Simulation summary

alpha-Pt<sub>2</sub>Si (+3.6% axial strain along [100] at fixed cross-section) was studied in PBEsol, where its lowest zone-center optical phonon frequency (negative if imaginary) equals 131.9 cm^-1. Within PET-MAD-S 1.6 (machine-learned potential), MgZnO2 (space group P3m1) (+3% uniaxial strain along [0001]) is found to have an average volume per atom of 11.9 Å^3/atom. A sheet of BiSbS3 was studied in PBEsol, where its ionization energy equals 5.92 eV. Experimentally, MgZn2O3 (alloy, P63mc) has a band gap of 3.99 eV (film, optical transmission). Within PBEsol, MgZn2O3 (space group P3m1) is found to have a calculated band-gap energy of 1.18 eV. Ag<sub>2</sub>Cd (space group I4/mmm) (biaxially strained by -1.5% in the (001) plane) was studied in PBEsol (remark: doubtful), where its strain-induced change in total energy equals 2.652 meV atom⁻¹. Mn3HgSeSTe2 (space group P3m1) was studied in WC (remark: doubtful), where its electronic DOS in a window of about ±0.2 eV centered on the Fermi energy equals 0.270 states/eV per atom and its spin polarization around the Fermi energy equals -43.03 %. Ta<sub>2</sub>Rh (space group I4/mcm) was studied in revTPSS (remark: doubtful: it includes the strain energy of another functional's geometry), where its ΔH<sub>f</sub> equals -0.27 eV/atom. ordered Al<sub>0.5</sub>Ga<sub>0.5</sub>P (space group P-4m2) was studied in LDA (remark: without LO-TO splitting), where its highest optical phonon frequency at Γ equals 447 cm^-1. Hf2TaNi2Si3 (space group Cm) was studied in PBE (remark: doubtful: it includes the strain energy of another functional's geometry), where its ΔH<sub>f</sub> equals -0.79 eV/atom. Measurements on Mg3P2 (Ia-3) find a band gap of 1.6 eV (approximate value). Mg3P2 (space group P-3m1) was studied in GW (G₀W₀@PBE), where its calculated band-gap energy equals 1.86 eV. Within B3LYP, ordered HgSe<sub>0.5</sub>Te<sub>0.5</sub> (space group R3m) (lattice parameters set to Cd<sub>2</sub>SeTe values) (remark: doubtful: the k-mesh, or the interpolation on it, may be too coarse) is found to have a calculated band-gap energy of 0.35 eV. In2GaAl3P6 (space group Cm) was studied in PBE, where its ΔH<sub>f</sub> equals -0.44 eV/atom. Experiment gives Ba2NiMoO6 (Fm-3m) an ordered moment of 2.04 μB (for Ni, by neutron diffraction, on a powder). double perovskite Ba<sub>2</sub>NiMoO<sub>6</sub> (P = 4 GPa) was studied in LDA, where its max. atomic spin moment m<sub>s</sub> equals 1.500 Bohr magnetons. Within PBEsol, Ga<sub>6</sub>P<sub>5</sub>As (space group C222) is found to have a calculated band-gap energy of 1.36 eV. Within PBEsol, YIn<sub>2</sub>GaN<sub>4</sub> (space group I4/mmm) (lattice parameters set to YSc<sub>2</sub>GaN<sub>4</sub> values) is found to have an average nearest-neighbor distance ⟨d<sub>NN</sub>⟩ of 2.148 Å and an average distance from the In site to its 6 nearest neighbors of 2.274 Å. In the lab, InS (Pnnm) shows a volume of 23.29 Å³/atom (diffraction). orthorhombic InS was studied in PW91 (remark: doubtful: it relaxed to a cell whose proportions differ from the given one's by over 8%), where its average volume per atom equals 25.7 Å^3/atom. In the lab, BaF2 (Fm-3m) shows a smallest direct gap of 11.0 eV (far-UV reflectance). cubic BaF<sub>2</sub> was studied in PBE0, where its calculated smallest valence-to-conduction band gap at the same k-point equals 9.380 eV. In experiments on NaMgF3 (Pnma), the bulk modulus is 75.6 GPa (single crystal, Brillouin scattering). Within PET-MAD-S 1.6 (machine-learned potential), perovskite NaMgF<sub>3</sub> (space group Pnma) is found to have a bulk modulus B<sub>0</sub> of 79 GPa. ZrGeO4 (space group Cmmm) was studied in MS2, where its calculated smallest valence-to-conduction band gap at the same k-point equals 1.587 eV. Within HSE06@PBE, GeSi<sub>2</sub>O<sub>6</sub> (space group C2) (-1.5% axial strain in the [001] direction) is found to have a calculated smallest valence-to-conduction band gap at the same k-point of 6.698 eV. YScAlN3 (space group P3m1) was studied in PBE, where its conduction-band effective mass equals 0.28 mₑ. Within r2SCAN, PdRhCo<sub>4</sub>Pt<sub>2</sub> (space group P2/m) is found to have an electronic DOS in a window of about ±0.2 eV centered on the Fermi energy of 0.849 states/eV per atom, a spin polarization around the Fermi energy of -64.42 % and a max. atomic spin moment m<sub>s</sub> of 2.074 Bohr magnetons. Within PET-OMat-S (machine-learned potential), Hf3W3Ga2 (space group R32) (+1.5% biaxial strain in the (0001) plane) is found to have an average volume per atom of 17.9 Å^3/atom. Within r2SCAN, TaNbO<sub>5</sub> (space group Cm) (biaxially strained by -1.5% in the (001) plane) is found to have a longest Ta–neighbour distance in the first coordination sphere of 2.105 Å and a strain perpendicular to the (001) plane of 2.648 %. Within CHGNet 0.3.0 (machine-learned potential), TiSiO4 (space group C2) (-1% biaxial strain in the (001) plane) is found to have a strain-induced change in total energy of 1.115 meV atom⁻¹ and a mean in-plane stress (negative in compression) of -0.760 GPa. Within PBEsol, In<sub>4</sub>GaAlSb<sub>6</sub> (space group Cm) is found to have a shortest Al nearest-neighbour distance of 2.676 Å and a longest Al–neighbour distance in the first coordination sphere of 2.717 Å. In experiments on Se (P3121), the highest zone-centre phonon is 233 cm⁻¹ (trigonal, vibrational spectroscopy). Within SCAN, Se (space group P3<sub>1</sub>21) (remark: doubtful: it relaxed to a cell whose proportions differ from the given one's by over 8%; without LO-TO splitting) is found to have a highest optical phonon frequency at Γ of 238 cm^-1. Within PET-MAD-S 1.6 (machine-learned potential), In2Ga3PSb4 (space group R3m) (-3% biaxial strain in the (10-10) plane, other dimensions held) is found to have a strain-induced change in total energy of 21.13 meV atom⁻¹ and a mean in-plane stress (negative in compression) of -4.054 GPa. LaCu2Ge2 (space group I4/mmm) was studied in SCAN (remark: doubtful: it includes the strain energy of another functional's geometry), where its ΔH<sub>f</sub> equals -0.65 eV/atom. beta-TaNO was studied in LDA, where its conduction-band effective mass equals 0.77 mₑ. Within BLYP, In<sub>3</sub>P<sub>2</sub>Sb (space group Imm2) is found to have an elastic Debye temperature θ<sub>D</sub> of 241.3 K. Within PET-OMAD-S (machine-learned potential), GaB<sub>4</sub>As<sub>5</sub> (space group Cm) is found to have a lowest zone-center optical phonon frequency (negative if imaginary) of 84.40 cm^-1.